We ran HISS on Ni₃AuSn₂ (P6/mmm) (lattice parameters set to Ni₃InSn₂ values) and found that its magnetization M is 0.04 μB/atom.

We ran r2SCAN-L on MnZnGe (P4/nmm) (remark: not the ground state) and found that its magnetization M is 0.80 μB/atom.

We ran LAK on AuCrO₂ (P6₃/mmc) (remark: not the ground state) and found that its magnetization M is 0.75 μB/atom.

We ran DFT-HSE06 on Co₂AgAl₂ (C2/m) and found that its magnetization M is 0.73 μB/atom.

When Eu₂Fe₄AsP₃ (Amm2) (lattice parameters set to Eu₂Pd₄AsP₃ values) is calculated with DFT-PBEsol, the magnetization M is 1.38 μB/atom.

When L12 Ni3Fe (Pm-3m) is calculated with DFT (LDA), the magnetization M is 1.16 μB/atom. Experimentally, it has a saturation moment per atom of 1.2 μB (Cu3Au type, ordered, approximate).

When NbCo₂Zn (Fm3̄m) ((001) in-plane biaxial strain of +2.4%) is calculated with DFT-HSE06, the magnetization M is 0.79 μB/atom.

When Au₄MnCu (P2/m) is calculated with HISS, the magnetization M is 0.79 μB/atom.

When Ba2Cu2CoO2S2 (I4/mmm) (at 12 GPa) is calculated with PBEsol+SOC, the magnetization M is 0.19 μB/atom.

We ran DFT-HSE06 on gupeiite (Fe₃Si) and found that its magnetization M is 2.07 μB/atom. When Fe3Si (Fm-3m) is measured, the saturation moment per atom is 1.21 μB (D0_3 (AlFe3 type), 6.5 K).

We ran DFT-HSE06 on NaMoTl2F6 (Fm-3m) (+2% biaxial strain in the (111) plane, other dimensions held) and found that its magnetization M is 0.30 μB/atom.

We ran DFT-PBEsol on FeGa2 (Pmmm) and found that its magnetization M is 0.00 μB/atom.

When anti-ThCr2Si2-type Gd₂BiO₂ ((001) in-plane biaxial strain of +2%) is calculated with PBEsol+SOC, the magnetization M is 2.78 μB/atom.

We ran DFT-PBEsol on V₄Mn₅Os (Cmmm) and found that its magnetization M is 0.21 μB/atom.

When CoPtF₆ (R3̄) ((101̄0) in-plane biaxial strain of -1.6%) is calculated with DFT-HSE06, the magnetization M is 0.38 μB/atom.

We ran MS1 on TiCo₂Si (Fm3̄m) and found that its magnetization M is 0.50 μB/atom. In the lab, TiCo2Si (Fm-3m) shows a net moment of 0.49 μB/atom (at 5 K, by SQUID magnetometry, on a polycrystal).